Computed values

## strontium metavanadate in No. 12
DFT-HSE06 results
computed E_g: 4.4 eV

## AgSnF₈ in No. 9
DFT-r2SCAN results
computed E_g: 0.7 eV

## potassium hexachlorotechnetate in No. 14
r2SCAN+rVV10 results
computed E_g: 1.9 eV

## BaFe2O4 in P6322
DFT-HSE06 results
computed E_g: 4.6 eV

## Hf₃Zr₅Si₈O₃₂ in No. 21
evGW0 results
computed E_g: 7.8 eV

## CaPdSn in No. 62
DFT-PBE results
computed E_g: 0.0 eV

## MgRu₂Ga in No. 225
DFT-PBE results
computed E_g: 0.0 eV

## MgGaSe₂Br in No. 186
DFT-HSE06 results
computed E_g: 2.0 eV

## CuBeInS₃ in No. 4
DFT-HSE06 results
computed E_g: 2.2 eV

## EuRhGeH in P4/nmm
DFT-r2SCAN results
computed E_g: 0.0 eV

## Zr₃O in No. 167
DFT-r2SCAN results
computed E_g: 0.0 eV

## Ca₄Mg₄Co₃H₁₉ in No. 146
an optimally tuned hybrid results
computed E_g: 1.5 eV

## HT-LCO
DFT-HSE06 results
computed E_g: 4.2 eV

## rubidium orthovanadate in No. 121
r2SCAN+rVV10 results
computed E_g: 4.1 eV

## Fr7Fe2Cl11 in C2/m
r2SCAN+U+rVV10 results
computed E_g: 3.3 eV

## CeCo₃B₂ in No. 191, non-spin-polarized
DFT-r2SCAN results
computed E_g: 0.0 eV
experiment: CeCo3B2 (P6/mmm): band gap 0 eV (a metal, no gap)

## Li₆O₂(O₂) in No. 164
r2SCANh results
computed E_g: 5.2 eV

## LaBe2H7 in P21/m
DFT-HSE06 results
computed E_g: 3.1 eV

## LZC in No. 148
DFT-HSE06 results
computed E_g: 4.8 eV

## Cs₂Ta₃O₅Cl₇ in No. 38, non-spin-polarized
rev-vdW-DF2 results
computed E_g: 2.7 eV

## RbHoSe₂ in No. 166
r2SCAN+rVV10 results
remark: 4f levels left out
computed E_g: 2.3 eV

## Sr₂IrH₅ in No. 129
DD-r2SCANH with spin-orbit coupling results
computed E_g: 1.6 eV

## NaGdSiS₄ in No. 4
DFT-HSE06 results
computed E_g: 3.8 eV

## TaFe3 in P4/mmm
DFT-r2SCAN results
computed E_g: 0.0 eV

## lithium magnesium orthosilicate in No. 31
DD-r2SCANH results
computed E_g: 9.2 eV

## K₂NaSb in No. 216
HSEsol results
computed E_g: 1.4 eV

## beryllium chloride in No. 217
DD-RSH-CAM results
computed E_g: 12.3 eV

## SrAgBi in No. 186
DFT-PBE results
computed E_g: 0.0 eV

## Rb₃MoBr₆ in No. 182
r2SCAN+rVV10 results
computed E_g: 2.5 eV

## Na2SnS3 in Cc
DFT-r2SCAN results
computed E_g: 2.4 eV

## magnesium acetylide in No. 15
DFT-HSE06 results
computed E_g: 4.6 eV

## GaTaO4 in Pc
HSEsol results
computed E_g: 4.9 eV
experiment: GaTaO4 (P2/c): band gap 4.61 eV (powder, diffuse reflectance)